Computed values

At the revPBE+D3 level, trigonal Li$_{2}$ZrF$_{6}$ shows a volume of 11.4 Å³/atom. In the lab, Li2ZrF6 (P-31m) shows a volume of 11.09 Å³/atom (diffraction).
According to BLYP, NaBH$_{4}$ in No. 137 has a volume of 9.7 Å³/atom.
According to PET-OMat (a learned potential that was trained on PBE), at its own relaxed structure and not DFT's, tetragonal Fe$_{2}$B in No. 140 has a volume of 9.0 Å³/atom. Experiment gives it a volume of 9.24 Å³/atom (diffraction).
According to vdW-DF-cx, tetragonal CsAuI3 perovskite in I4/mmm has a volume of 39.7 Å³/atom. Experiment gives CsAuI3 (I4/mmm) a volume of 41.49 Å³/atom (297 K, diffraction).
According to PBE+U, Pb$_{4}$V$_{2}$O$_{4}$(Se$_{2}$O$_{5}$)(SeO$_{3}$)$_{4}$ in No. 43 has a volume of 16.6 Å³/atom. In experiments on it, the volume is 15.07 Å³/atom (296 K, diffraction).
According to BEEF-vdW, CsTi$_{3}$Bi$_{5}$ intermetallic in No. 191 has a volume of 33.1 Å³/atom.
According to revPBE+D3, potassium boride (KB$_{6}$) in No. 221 has a volume of 10.5 Å³/atom.
At the DFT (PBE) level, tantalum germanide (Ta$_{5}$Ge$_{3}$) in No. 140 shows a volume of 16.8 Å³/atom.
According to B3LYP, perovskite YTiO$_{3}$ in No. 62 has a volume of 11.8 Å³/atom. In experiments on it, the volume is 11.55 Å³/atom (293 K, diffraction).
At the vdW-DF-cx level, aluminum bromide (AlBr$_{3}$) in No. 14 shows a volume of 33.2 Å³/atom. In the lab, AlBr3 (P21/c) shows a volume of 34.16 Å³/atom (293 K, diffraction).
According to optB86b-vdW, uranium silicide (USi$_{3}$) in No. 221 has a volume of 16.3 Å³/atom. Experimentally, it has a volume of 16.44 Å³/atom (diffraction).
According to r2SCAN+D4, Na2In2GeS6 in Cc has a volume of 25.2 Å³/atom. In the lab, Na2In2GeS6 (Cc) shows a volume of 25.07 Å³/atom (293 K, diffraction).
According to PET-MAD (a learned potential that was trained on r2SCAN), at its own relaxed structure and not DFT's, cryolite (Na$_{3}$AlF$_{6}$) has a volume of 11.5 Å³/atom. Experiment gives Na3AlF6 (P21/c) a volume of 11.74 Å³/atom (diffraction).
According to r2SCAN-L, B33 ZrNi in Cmcm has a volume of 16.7 Å³/atom. In experiments on it, the volume is 16.65 Å³/atom (diffraction).
According to r2SCAN+rVV10, MnSO$_{4}$ in No. 63 has a volume of 11.8 Å³/atom. Experimentally, MnSO4 (Cmcm) has a volume of 12.09 Å³/atom (diffraction).
According to r2SCAN+U, sodium cobalt oxide (Na$_{7}$Co$_{2}$O$_{6}$) in No. 15 has a volume of 14.2 Å³/atom. As measured, Na7Co2O6 (C2/c) has a volume of 14.47 Å³/atom (diffraction).
At the LAK level, platinum telluride (PtTe) in No. 166 shows a volume of 25.7 Å³/atom. In the lab, it shows a volume of 22.65 Å³/atom (diffraction).
According to MACE-MPA-0 (a learned potential that was trained on PBE), at its own relaxed structure and not DFT's, full-Heusler Ru$_{2}$VGe has a volume of 13.7 Å³/atom.
According to AM05, NaCl-type LaSe has a volume of 27.3 Å³/atom. In experiments on it, the volume is 27.60 Å³/atom (diffraction).
According to HSEsol, YNiAl$_{2}$ intermetallic in No. 63 has a volume of 17.3 Å³/atom.
According to vdW-DF2, Sr4V2O4(Se2O5)(SeO3)4 in Fdd2 has a volume of 16.1 Å³/atom. In experiments on Sr4V2O4(Se2O5)(SeO3)4 (Fdd2), the volume is 14.90 Å³/atom (296 K, diffraction).
At the rev-vdW-DF2 level, rubidium copper zirconium selenide (RbCuZrSe$_{3}$) in No. 63 shows a volume of 25.0 Å³/atom.
At the r2SCAN meta-GGA level, cobalt sulfide (CoS$_{2}$) in No. 205 shows a volume of 14.1 Å³/atom. Experimentally, it has a volume of 14.16 Å³/atom (295 K, diffraction).
According to revPBE, hexagonal WC has a volume of 10.6 Å³/atom. In the lab, it shows a volume of 10.38 Å³/atom (diffraction).